Crystal	Space group	System	Method	Remark	Result	expt.
C6H21AlN3P	Cc	-	rVV10	-	lowest zone-center optical phonon frequency (negative if imaginary) 18.68 1/cm	-
InV₃	#123	-	r2SCAN	-	incompressibility 152 GPa	-
Pt3AgIn2	P4/mmm	-	LDA	-	heat of formation -0.29 eV/atom	-
MgZnMo2P4	P-3m1	-	TASK	-	near-Fermi-level density of states (DOS, window half-width ≈ 0.2 eV) 0.113 states/eV per atom	-
Mn₃HgSe₃Te	#156	-	HSE06	not the ground state	magnetization M 1.88 μB per atom	-
ordered SnSe₀.₂₅S₁.₂₅Te₀.₅	#1	-	rVV10	-	heat of formation -0.32 eV/atom	-
HgKF₃	#221	-	HSE12s	-	average volume per atom 18.4 Å^3/atom	HgKF3 (Cmmm): volume = 17.15 Å³/atom (diffraction)
PbZnTe2	R3m	+2% biaxial strain in the (0001) plane	LDA	-	conduction-band effective mass 0.27 m0	-
Lu4Sn3PbO14	R-3m	-	PBEsol	-	hole effective mass (harmonic mean over directions) 1.093 m0	-
Sc₄Sb₂PTe	#123	-	optB88-vdW	-	theoretical electronic band gap 0.00 eV	-
Fe₂S₃	#163	-	PBEsol	-	heat of formation -0.53 eV/atom	-
LiGeNO	Pmmn	-	MACE-MPA-0 (machine-learned potential)	-	heat of formation -1.07 eV/atom	-
GaLi₃N₂	#206	ε_biax = -3% in the (110) plane, all other strains zero	r2SCAN+D3(BJ)	-	orientationally averaged electronic relative permittivity ε_r,∞ 4.629; static refractive index n(0) averaged over directions 2.152	-
AlZnCuSe₃	#8	-	MACE-MPA-0 (machine-learned potential)	without LO-TO splitting	top zone-centre optical mode 375 1/cm	-
SrO₂	#62	+0.5% isotropic strain within the (010) plane	PBEsol	-	first-shell Sr bond distance (max.) 2.545 Å; strain component in the direction normal to (010) -0.195 %	-
Mo₃Nb₂Ti	#65	-	r2SCAN	-	first-shell Mo bond distance (max.) 2.789 Å	-
SnCoRhCeSi	#44	-	SevenNet-0 (machine-learned potential)	-	heat of formation -0.71 eV/atom	-
SnCuNi₂	#123	-	PET-OMat-S (machine-learned potential)	-	average volume per atom 13.3 Å^3/atom	SnCuNi2 (Fm-3m): volume = 13.05 Å³/atom (diffraction)
Al₅Ni₃PtRu	#99	-	PET-OMat-S (machine-learned potential)	-	lowest zone-center optical phonon frequency (negative if imaginary) 71.26 1/cm	-
Al₂RhFe	#123	constrained to the FeCoAl₂ lattice	HSE06	-	magnetization M 0.04 μB per atom	-
Ni₃Pd₂Rh₃Fe₈	#38	-	r2SCAN	doubtful: it relaxed to a cell whose proportions differ from the given one's by over 8%	near-Fermi-level density of states (DOS, window half-width ≈ 0.4 eV) 0.677 states/eV per atom; spin polarization around the Fermi energy -60.62 %; largest on-site spin moment 3.301 μ_B	-
PbI₂	-	nanosheet, in-plane ε_xx = ε_yy = -1%	WC	-	conduction-band effective mass 0.25 m0	-
BiCrTe₂	#166	at p = 4.5 GPa	PBEsol	-	lattice parameter along the a axis 3.576 Å; cell length c 27.75 Å; ρ_calc 8.367 g/cm3; average nearest-neighbor distance ⟨d_NN⟩ 2.712 Å; shortest Bi–X distance (X in the first shell) 3.042 Å; first-shell Bi bond distance (max.) 3.042 Å	-
IrCr₅	#123	-	PBEsol	-	magnetization M 0.11 μB per atom	-
Hg₂Cd₅S₇	#160	-	PET-OMat-S (machine-learned potential)	without LO-TO splitting	top zone-centre optical mode 280 1/cm	-
CdCuPdLa	#160	-	PET-OMat-S (machine-learned potential)	-	VRH shear modulus G 22.65 GPa; E_VRH 60.97 GPa; elastic constant C11 106.3 GPa; elastic constant C12 64.60 GPa; elastic constant C13 46.01 GPa; elastic constant C33 80.32 GPa	-
Au₃AlSbBi	#11	-	PBEsol	-	near-Fermi-level density of states (DOS, window half-width ≈ 0.4 eV) 0.369 states/eV per atom	-
ordered Mg₀.₆Hg₀.₄Se₀.₂Te₀.₈	#160	-2% isotropic strain within the (0001) plane	MACE-MPA-0+D3(BJ) (machine-learned potential)	-	average volume per atom 31.9 Å^3/atom	-
GaIn₂BNP₃	#1	+1% isotropic strain within the (010) plane	evGW@r2SCAN	-	theoretical electronic band gap 0.70 eV	-
Pb₅MgSe₂Te₄	#156	-	r2SCAN	doubtful	conduction-band effective mass 0.73 m0	-
Ag₂BaGeSSe₃	#1	-	LAK	-	conduction-band effective mass 0.24 m0	-
SnZnAg₂STe₃	#8	-1% isotropic strain within the (001) plane	r2SCAN	-	average volume per atom 29.3 Å^3/atom	-